Cd(OH)₂ [P31m] was studied in r²SCAN+D4, harmonic, where its r2SCAN wavenumber of the lowest Γ-point optical phonon (negative when imaginary) equals 63 1/cm, its max. phonon frequency at q = 0 (r2SCAN, without NAC) equals 3762 1/cm, its minimum r2SCAN phonon frequency at cell-doubling zone-boundary points (negative if imaginary) equals 22 1/cm, its max. imag. phonon freq. (r2SCAN, listed as negative, 0 if none) equals -55 1/cm and its highest phonon frequency calculated with r2SCAN equals 3763 1/cm. Experimentally, Cd(OH)2 (P-3m1) has a highest zone-centre phonon of 3607 cm⁻¹ (powder, infrared absorption).

Within r²SCAN+rVV10, harmonic, PaTcP [P6₃/mmc] is found to have a r2SCAN wavenumber of the lowest Γ-point optical phonon (negative when imaginary) of 79 1/cm, a max. phonon frequency at q = 0 (r2SCAN, without NAC) of 362 1/cm, a minimum r2SCAN phonon frequency at cell-doubling zone-boundary points (negative if imaginary) of -108 1/cm, a max. imag. phonon freq. (r2SCAN, listed as negative, 0 if none) of -108 1/cm and a highest phonon frequency calculated with r2SCAN of 379 1/cm.

Within r²SCAN, harmonic, Hf₃Ir₂PdAl₃ [P6̄2m] is found to have a r2SCAN wavenumber of the lowest Γ-point optical phonon (negative when imaginary) of 102 1/cm, a max. phonon frequency at q = 0 (r2SCAN, without NAC) of 329 1/cm, a minimum r2SCAN phonon frequency at cell-doubling zone-boundary points (negative if imaginary) of -36 1/cm, a max. imag. phonon freq. (r2SCAN, listed as negative, 0 if none) of -36 1/cm and a highest phonon frequency calculated with r2SCAN of 338 1/cm.

Li₂BeSiO₄ [I4̄] was studied in r²SCAN, harmonic, where its r2SCAN wavenumber of the lowest Γ-point optical phonon (negative when imaginary) equals 321 1/cm, its max. phonon frequency at q = 0 (r2SCAN, without NAC) equals 904 1/cm, its minimum r2SCAN phonon frequency at cell-doubling zone-boundary points (negative if imaginary) equals 152 1/cm, its max. imag. phonon freq. (r2SCAN, listed as negative, 0 if none) equals 0 1/cm, its highest phonon frequency calculated with r2SCAN equals 1053 1/cm and its first moment of the normalized r2SCAN phonon density of states equals 528 1/cm.

CaBiWO₄(AsO₄) [I4̄] was studied in r²SCAN, harmonic, where its r2SCAN wavenumber of the lowest Γ-point optical phonon (negative when imaginary) equals 64 1/cm, its max. phonon frequency at q = 0 (r2SCAN, without NAC) equals 914 1/cm, its minimum r2SCAN phonon frequency at cell-doubling zone-boundary points (negative if imaginary) equals -56 1/cm, its max. imag. phonon freq. (r2SCAN, listed as negative, 0 if none) equals -56 1/cm and its highest phonon frequency calculated with r2SCAN equals 915 1/cm.

Ca₂TmAgTe₄ [Cmmm] (element: Ag) was studied in r²SCAN, harmonic, where its r2SCAN wavenumber of the lowest Γ-point optical phonon (negative when imaginary) equals -16 1/cm, its max. phonon frequency at q = 0 (r2SCAN, without NAC) equals 214 1/cm, its minimum r2SCAN phonon frequency at cell-doubling zone-boundary points (negative if imaginary) equals -17 1/cm, its max. imag. phonon freq. (r2SCAN, listed as negative, 0 if none) equals -17 1/cm and its highest phonon frequency calculated with r2SCAN equals 217 1/cm.

Within r²SCAN+rVV10, harmonic, CsOH·2H₂O [I4mm] is found to have a r2SCAN wavenumber of the lowest Γ-point optical phonon (negative when imaginary) of 110 1/cm, a max. phonon frequency at q = 0 (r2SCAN, without NAC) of 3760 1/cm, a minimum r2SCAN phonon frequency at cell-doubling zone-boundary points (negative if imaginary) of 42 1/cm, a max. imag. phonon freq. (r2SCAN, listed as negative, 0 if none) of 0 1/cm, a highest phonon frequency calculated with r2SCAN of 3761 1/cm and a first moment of the normalized r2SCAN phonon density of states of 1049 1/cm.

Within r²SCAN, harmonic, KZnAs [P-6m2] (element: K) is found to have a r2SCAN wavenumber of the lowest Γ-point optical phonon (negative when imaginary) of 96 1/cm, a max. phonon frequency at q = 0 (r2SCAN, without NAC) of 243 1/cm, a minimum r2SCAN phonon frequency at cell-doubling zone-boundary points (negative if imaginary) of 44 1/cm, a max. imag. phonon freq. (r2SCAN, listed as negative, 0 if none) of 0 1/cm, a highest phonon frequency calculated with r2SCAN of 269 1/cm and a first moment of the normalized r2SCAN phonon density of states of 134 1/cm.

Within r²SCAN+rVV10, harmonic, Rb2Ca9Se9 [I4/mmm] is found to have a r2SCAN wavenumber of the lowest Γ-point optical phonon (negative when imaginary) of 17 1/cm, a max. phonon frequency at q = 0 (r2SCAN, without NAC) of 225 1/cm, a minimum r2SCAN phonon frequency at cell-doubling zone-boundary points (negative if imaginary) of 4 1/cm, a max. imag. phonon freq. (r2SCAN, listed as negative, 0 if none) of 0 1/cm, a highest phonon frequency calculated with r2SCAN of 257 1/cm and a first moment of the normalized r2SCAN phonon density of states of 140 1/cm.

GaTaO₄ [Pc] was studied in r²SCAN, harmonic, where its r2SCAN wavenumber of the lowest Γ-point optical phonon (negative when imaginary) equals 124 1/cm, its max. phonon frequency at q = 0 (r2SCAN, without NAC) equals 843 1/cm, its minimum r2SCAN phonon frequency at cell-doubling zone-boundary points (negative if imaginary) equals 74 1/cm, its max. imag. phonon freq. (r2SCAN, listed as negative, 0 if none) equals 0 1/cm, its highest phonon frequency calculated with r2SCAN equals 844 1/cm and its first moment of the normalized r2SCAN phonon density of states equals 399 1/cm.

Within r²SCAN+D4, harmonic, Bi₂O₂S [P3̄m1] is found to have a r2SCAN wavenumber of the lowest Γ-point optical phonon (negative when imaginary) of 67 1/cm, a max. phonon frequency at q = 0 (r2SCAN, without NAC) of 391 1/cm, a minimum r2SCAN phonon frequency at cell-doubling zone-boundary points (negative if imaginary) of 45 1/cm, a max. imag. phonon freq. (r2SCAN, listed as negative, 0 if none) of -42 1/cm and a highest phonon frequency calculated with r2SCAN of 496 1/cm.

Ba₂AuN [P6₃/mmc] was studied in r²SCAN+rVV10, harmonic, where its r2SCAN wavenumber of the lowest Γ-point optical phonon (negative when imaginary) equals 35 1/cm, its max. phonon frequency at q = 0 (r2SCAN, without NAC) equals 397 1/cm, its minimum r2SCAN phonon frequency at cell-doubling zone-boundary points (negative if imaginary) equals 19 1/cm, its max. imag. phonon freq. (r2SCAN, listed as negative, 0 if none) equals 0 1/cm, its highest phonon frequency calculated with r2SCAN equals 398 1/cm and its first moment of the normalized r2SCAN phonon density of states equals 116 1/cm.

Within r²SCAN, harmonic, Ra2LaTaO6 [C2/m] is found to have a r2SCAN wavenumber of the lowest Γ-point optical phonon (negative when imaginary) of 33 1/cm, a max. phonon frequency at q = 0 (r2SCAN, without NAC) of 787 1/cm, a minimum r2SCAN phonon frequency at cell-doubling zone-boundary points (negative if imaginary) of 43 1/cm, a max. imag. phonon freq. (r2SCAN, listed as negative, 0 if none) of 0 1/cm, a highest phonon frequency calculated with r2SCAN of 787 1/cm and a first moment of the normalized r2SCAN phonon density of states of 250 1/cm.

Within r²SCAN, harmonic, CrB-type NbB [Cmcm] is found to have a r2SCAN wavenumber of the lowest Γ-point optical phonon (negative when imaginary) of 223 1/cm, a max. phonon frequency at q = 0 (r2SCAN, without NAC) of 603 1/cm, a minimum r2SCAN phonon frequency at cell-doubling zone-boundary points (negative if imaginary) of 165 1/cm, a max. imag. phonon freq. (r2SCAN, listed as negative, 0 if none) of 0 1/cm, a highest phonon frequency calculated with r2SCAN of 661 1/cm and a first moment of the normalized r2SCAN phonon density of states of 397 1/cm.

ZnSe was studied in r²SCAN, harmonic, where its r2SCAN wavenumber of the lowest Γ-point optical phonon (negative when imaginary) equals 204 1/cm, its max. phonon frequency at q = 0 (r2SCAN, without NAC) equals 204 1/cm, its minimum r2SCAN phonon frequency at cell-doubling zone-boundary points (negative if imaginary) equals 55 1/cm, its max. imag. phonon freq. (r2SCAN, listed as negative, 0 if none) equals 0 1/cm, its highest phonon frequency calculated with r2SCAN equals 248 1/cm and its first moment of the normalized r2SCAN phonon density of states equals 154 1/cm. Experimentally, it has a highest zone-centre phonon of 205 cm⁻¹ (zinc blende, powder, 300 K, Raman scattering).

CsCl [Amm2] was studied in r²SCAN+rVV10, harmonic, where its r2SCAN wavenumber of the lowest Γ-point optical phonon (negative when imaginary) equals -12 1/cm, its max. phonon frequency at q = 0 (r2SCAN, without NAC) equals 154 1/cm, its minimum r2SCAN phonon frequency at cell-doubling zone-boundary points (negative if imaginary) equals -13 1/cm, its max. imag. phonon freq. (r2SCAN, listed as negative, 0 if none) equals -13 1/cm and its highest phonon frequency calculated with r2SCAN equals 172 1/cm. Experiment gives CsCl (Pm-3m) a highest zone-centre phonon of 101 cm⁻¹ (film, far-infrared transmission).